DFT results

Mo₂Cr₃C₂ (C2/m) by DFT-r2SCAN => mean distance from Mo to its 2 nearest neighbours 2.252 Å
Sc₅Si₂Bi (Fmmm), Sb at the Si position, 1 in 8 by r2SCAN+SOC => density of states within about 0.4 eV of the Fermi level 1.044 states/eV per atom
CuMn₅S₈ (I4̄m2), Ge at the Mn position (4-fold site), 1 in 10 by DFT-r2SCAN => density of states within about 0.4 eV of the Fermi level 0.390 states/eV per atom, spin polarisation near the Fermi level 94.46 %, net spin moment of the cell 26.97 μB, largest spin moment on one atom 4.193 μB
C14 Be₂W (P6₃/mmc), neutral Be-on-W antisite defect, 36-atom cell, W-rich by DFT-r2SCAN => formation energy 2.90 eV
NbMoSe₂Te₂ (P6̄m2) by r2SCAN+rVV10 => lattice constant a 3.504 Å, lattice constant c 13.48 Å
Na₂CdBr₄ (Cmmm) by DFT-r2SCAN => lattice constant a 8.453 Å, lattice constant b 11.84 Å, lattice constant c 4.103 Å
CaRhSi (P4/nmm), As substituting for Si, 1 in 8 by DFT-PBEsol => substitution energy -0.04 eV
BaSbO2Cl (Cmcm), (100) surface, 11.6 Å film by EV93 => electron affinity 2.88 eV
PtPd2Te6 (R-3) by DFT-HSE06 => calculated band gap 0.00 eV
magnesium orthotitanate (Pbam), vanadium at the Ti position, 1 in 4 by r2SCAN+D3(BJ) => substitution energy 2.28 eV
Rb₂CaH₄ (I4/mmm) by DFT-HSE06 => hole mass (harmonic mean over directions) 1.670 m_e
La₂Ir₃Ga (R3̄m), Ni at the Ir position, 1 in 12 by DFT-r2SCAN => substitution energy 0.75 eV
VNi2Ge (P21/m) by r2SCAN-L => calculated band gap 0.00 eV
Co3Cu2Al2 (R3m), (11-20) surface, 5.2 Å film by DFT-r2SCAN => magnetic moment 0.79 μB/atom
Pt₂AuAg₈ (C2/m) by DFT-PBEsol (remark: without LO-TO splitting) => highest zone-center phonon 173 cm-1
Co₁₉PdB₈P₄ (C2/m) by WC => density of states within about 0.4 eV of the Fermi level 1.010 states/eV per atom, spin polarisation near the Fermi level -21.11 %, largest spin moment on one atom 0.597 μB
CdHg₄SSe₄ (Imm2), (010)-oriented surface, 4.3 Å film by HSE12s => electron affinity 4.02 eV
Pb4Se3Te (P4/mmm), (110) surface, 6.2 Å film by DFT-r2SCAN => ionization potential 4.52 eV
Ag₂GeS₃ (Cmc2₁) by DFT-PBEsol => volume 21.6 Å³/atom [observed: volume = 22.06 Å³/atom (diffraction)]
Ba₂SrNBi (P2/m), Sn at the Bi position, 1 in 6 by r2SCAN+D3(BJ)-ATM (remark: doubtful) => net spin moment of the cell 0.250 μB, largest spin moment on one atom 0.051 μB
Mn₃Fe₅Co (Imm2) by DFT-PBEsol => density of states within about 0.4 eV of the Fermi level 1.239 states/eV per atom, spin polarisation near the Fermi level 34.32 %, largest spin moment on one atom 2.035 μB
Mg₂Zn₂S₃Te (Cm), (010)-oriented surface, 4.0 Å film by DFT-PBEsol => calculated smallest direct gap 3.023 eV
gamma-magnesium orthogermanate by DFT-HSE06 => formation energy -2.47 eV/atom
SrCuMnSe3 (P21/m), neutral Se vacancy (next to 3 Mn), 24-atom cell, from the pure elements by DFT-PBEsol => formation energy 1.44 eV